PBE predicts that RuCo4Cu in C2/m (+2.4% uniaxial strain along [100]) has a calculated energy band gap of 0.00 eV.

PET-MAD-S 1.6 (machine-learned potential) gives In3AsSb2 in I-4m2 (+2.25% biaxial strain in the (001) plane, other dimensions held) an E_strained − E_unstrained of 10.35 meV per atom and a half-trace of the in-plane stress tensor (compression negative) of 2.156 GPa.

HSE06 gives ordered Sc0.5In0.5N in P-3m1 (+2.4% uniaxial strain along [0001]) a calculated direct band gap of 1.889 eV.

PBE predicts that Ta2TiC3 in P-3m1 (on the lattice of Hf2TiC3) has an avg. NN distance rNN of 2.268 Å and a mean Ta-site bond distance (CN = 6) of 2.277 Å.

PBE+SOC predicts that bcc indium metal has an average DOS within approximately ±0.2 eV of the Fermi level of 0.491 states/eV per atom.

MACE-MPA-0 (machine-learned potential) predicts that tetragonal BaO2 in I4/mmm (-2% biaxial strain in the (110) plane) has a mean atomic volume of 17.0 A^3/atom. In the lab, unstrained BaO2 (I4/mmm) shows a volume of 16.52 Å³/atom (diffraction).

LDA gives ordered Mg0.5Zn0.5 in P-6m2 (+0.75% biaxial strain in the (0001) plane) an average DOS within approximately ±0.2 eV of the Fermi level of 0.299 states/eV per atom, a ⟨vF⟩ of 11.16 10⁵ m/s, an E_strained − E_unstrained of 0.591 meV per atom and a half-trace of the in-plane stress tensor (compression negative) of 0.788 GPa.

RPBE gives ordered MgGe0.5Si0.5O3 in R3 a calculated energy band gap of 4.53 eV.